Mo1 N1 Si1 V1 (R3m), at 1.5 GPa by DFT-PBEsol → cell parameter a 2.798 Å, cell parameter along the c axis 20.17 Å, volumetric mass density 6.886 g/cc, ⟨d_NN⟩ 2.174 Å
intermetallic Y2PtZn (P4/mmm), ε_biax = +1% in the (001) plane by DFT (r2SCAN) → average volume per atom 22.1 Å^3/atom
Ge3 Hf3 N8 (P-6) by TPSS → directionally averaged hole effective mass (harmonic mean) 1.320 m0
Cd4 S2 Te3 Zn1 (R3m) by PET-OMat-S (machine-learned potential) → softest optical mode frequency at q = 0 (negative if unstable) 21.89 1/cm
lanthanum lutetium aluminum oxide LaLuAl2O6 (Imm2), ε_biax = -1.5% in the (100) plane by DFT-PBEsol → longest La–X distance (X = first-shell neighbor) 2.475 Å, ε_zz (z normal to the (100) plane) 0.899 %
ordered Hf0.6Zr0.4N (I4/mmm), [100]–[001] shear strain: +6.75% by DFT (r2SCAN) → density of states within about 0.2 eV of the Fermi energy 0.286 states/eV per atom
Ge1 O2 Zn1 (C2/m) by rev-vdW-DF2 → cell parameter a 4.426 Å, lattice constant b 4.264 Å, cell parameter along the c axis 10.18 Å, volumetric mass density 5.878 g/cc, ⟨d_NN⟩ 2.045 Å, ∠(a, c) of the conventional cell 91.40 °
C6 Si5 Sn1 (Pm), ε_biax = -1.5% in the (001) plane by DFT-PBEsol (remark: doubtful) → directionally averaged hole effective mass (harmonic mean) 0.571 m0
Cu2 O24 P6 Te1 Ti3 (R3), ε_biax = -1.5% in the (0001) plane by DFT-PBEsol → energy relative to the unstrained structure 3.069 meV per atom, average in-plane stress (tensile positive) -2.413 GPa
Mg3ZnS3Se (Pmm2) by DFT-PBEsol → CBM effective mass 0.22 m0
hafnium niobium oxide Hf3NbO8 (P-4m2), ε_biax = +0.8% in the (110) plane by DFT (r2SCAN) → cell parameter a 3.566 Å, cell parameter along the c axis 10.36 Å, volumetric mass density 9.539 g/cc, ⟨d_NN⟩ 2.045 Å, min. Nb–1NN distance 2.033 Å, longest Nb–X distance (X = first-shell neighbor) 2.033 Å
zirconium disulfide (P42/nmc) by hybrid DFT (HSE06) → calculated band gap 1.62 eV [experimental value: ZrS2 (1T octahedral layered, P-3m1): band gap = 1.68 eV]
Pt (Fm-3m) by DFT-PBE → density of states within about 0.2 eV of the Fermi energy 1.891 states/eV per atom, ⟨v_F⟩ 4.007 10⁵ m/s
manganese niobium sulfide MnNbS4 (Amm2), ε_biax = +2.4% in the (100) plane by DFT-PBE → net magnetization 0.00 μB per atom
tetragonal BiOI (P4/nmm) by PBE+D3 → calculated band gap 1.60 eV [experimental value: band gap = 1.9 eV (tetragonal, powder, UV-vis diffuse reflectance)]
Ca3P2As4I4 (P3m1) by PET-OMAD-S (machine-learned potential) (remark: doubtful: it relaxed to a cell whose proportions differ from the given one's by over 8%) → average volume per atom 30.2 Å^3/atom
niobium tungsten vanadium oxide Nb2WVO8 (C2/m), ε_biax = -0.8% in the (100) plane by revPBE (remark: not the ground state) → net magnetization 0.19 μB per atom
ordered Na1.5Li0.5O (Pn-3m) by r²SCAN+rVV10 (remark: doubtful) → directionally averaged hole effective mass (harmonic mean) 4.532 m0
Hf1 S2 Se2 V1, 2D slab by PW91 → electron work function 5.71 eV
rubidium lutetium selenide RbLuSe2 (R-3m), uniaxial strain ε = +3% along [0001] by hybrid DFT (HSE06) → calculated band gap 2.85 eV
gallium vanadium nitride Ga3V3N8 (P-6), uniaxial strain ε = +0.8% along [11-20] by DFT (r2SCAN) → energy relative to the unstrained structure 0.331 meV per atom, uniaxial stress σ (positive in tension) 1.028 GPa
L10 MnPd, [100]–[001] shear strain: +3.6% by DFT-PBE → largest atomic spin magnetic moment 3.799 μ_B, energy relative to the unstrained structure 5.432 meV per atom, shearing stress (τ) 3.276 GPa [experimental value: unstrained MnPd (CuAuI type, P4/mmm): ordered moment = 4.4 μB (for Mn, 298 K, neutron diffraction)]
barium strontium zirconium oxide BaSrZr2O6 (P4/mmm) by DFT (LDA) → average volume per atom 14.1 Å^3/atom
strontium tantalum ruthenium silicide SrTaRu2Si2 (P4mm) by DFT (r2SCAN) (remark: doubtful: it includes the strain energy of another functional's geometry) → E_f -0.34 eV per atom
ordered Sb2S1.5Te1.5 (C2/m) by PET-MAD-S 1.6+D3(BJ) (machine-learned potential) → average volume per atom 29.4 Å^3/atom
Ge2 Si9 Sn3 (R3m) by PET-OMat-S (machine-learned potential) (remark: without LO-TO splitting) → maximum zone-center phonon frequency (no LO-TO splitting) 485 1/cm
copper zinc tin oxide Cu2ZnSnO4 (P-3m1) by SevenNet-l3i5 (machine-learned potential) (remark: without LO-TO splitting) → maximum zone-center phonon frequency (no LO-TO splitting) 745 1/cm
ordered Hf0.25Ti0.75O2 (Cmmm), ε_biax = +4.5% in the (010) plane by PET-OMat-S (machine-learned potential) → average volume per atom 12.1 Å^3/atom
copper zinc selenide CuZnSe2 (Pmc21), at the lattice parameters of CuZnS2 by AM05 → density of states within about 0.2 eV of the Fermi energy 0.511 states/eV per atom
CaPbP (P-6m2) by AM05 → E_f -0.32 eV per atom
alpha-Si3N4 (P31c) by HSE06@PBE → calculated band gap 6.10 eV [experimental value: optical gap = 5.6 eV (powder, diffuse reflectance edge)]
B4 magnesium selenide by WC → CBM effective mass 0.19 m0